DFT results

MACE-MPA-0 (machine-learned potential) gives tetragonal AuAlTe$_2$ (I$\bar{4}$2d) a volume of 31.1 Å³/atom.
SevenNet-l3i5 (machine-learned potential) gives YAgO (P4/nmm) a volume of 19.3 Å³/atom.
MS1 predicts that tetragonal BaPd$_2$P$_2$ (I4/mmm) has a volume of 21.1 Å³/atom.
HSE06 predicts that monoclinic Sn$_3$C$_2$Ge (Cm) has a volume of 19.4 Å³/atom.
PBEsol gives orthorhombic Zr$_3$Co (Cmcm) a volume of 19.0 Å³/atom. In experiments on it, the volume is 19.83 Å³/atom (diffraction).
optB88-vdW gives rhombohedral BaSn$_2$I$_6$ (R$\bar{3}$m) a volume of 44.9 Å³/atom.
PET-MAD-S 1.6 (machine-learned potential) gives rhombohedral Sr$_2$Rh$_3$Zn (R$\bar{3}$m) a volume of 19.0 Å³/atom.
r²SCAN gives orthorhombic BaCu$_3$O$_4$ (Cmmm) (+3% uniaxial strain along [001]) a volume of 15.3 Å³/atom. Measurements on unstrained BaCu3O4 (Cmmm) find a volume of 14.80 Å³/atom (diffraction).
r²SCAN+D3(BJ) predicts that rhombohedral SiP (R$\bar{3}$m) has a volume of 20.2 Å³/atom. In experiments on SiP (Cmc21), the volume is 20.64 Å³/atom (293 K, diffraction).
optB88-vdW gives MnCo (Pmma) (-0.5% biaxial strain in the (001) plane) a volume of 10.2 Å³/atom.
r²SCAN predicts that tetragonal NiCo$_2$GeSi$_2$ (P4mm) has a volume of 11.3 Å³/atom.
PET-OMAD-S (machine-learned potential) predicts that rhombohedral Mg$_3$Zn$_2$O$_5$ (R$\bar{3}$m) (-1.6% biaxial strain in the (0001) plane) has a volume of 9.3 Å³/atom.
HSE06 predicts that rhombohedral IrCo$_4$ (R$\bar{3}$m) has a volume of 12.5 Å³/atom.
HSE06+D3(BJ) gives monoclinic SbScSe$_2$Te (Cm) a volume of 26.1 Å³/atom.
LDA predicts that tetragonal InNi$_2$Si$_2$ (I4/mmm) has a volume of 14.2 Å³/atom.
SCAN+rVV10 gives villiaumite (NaF) a volume of 11.7 Å³/atom. Measurements on NaF (Fm-3m) find a volume of 12.44 Å³/atom (303 K, diffraction).
LDA predicts that anhydrite (CaSO$_4$) (Cmcm) (+0.8% uniaxial strain along [100]) has a volume of 12.3 Å³/atom. Experiment gives unstrained CaSO4 (Cmcm) a volume of 12.72 Å³/atom (diffraction).
r²SCAN+SOC gives NbW5Mo2 (I4/mmm) a volume of 16.1 Å³/atom.
rMS-RPBEl predicts that orthorhombic TiGeO$_4$ (Cmmm) (-1.5% uniaxial strain along [001]) has a volume of 10.2 Å³/atom.
r²SCAN+SOC gives tetragonal Sc$_2$Au$_2$CdCu (I4/mmm) a volume of 18.0 Å³/atom.
r²SCAN predicts that monoclinic MgCdHgZnO$_4$ (Cm) has a volume of 14.1 Å³/atom.
PET-MAD-S 1.6 (machine-learned potential) predicts that rhombohedral ZnTiF$_6$ (R$\bar{3}$) has a volume of 12.9 Å³/atom.
PBEsol predicts that orthorhombic AgCuSn (Imm2) has a volume of 17.3 Å³/atom.
HSE06 predicts that triclinic VRuCoPt (P$\bar{1}$) has a volume of 12.7 Å³/atom.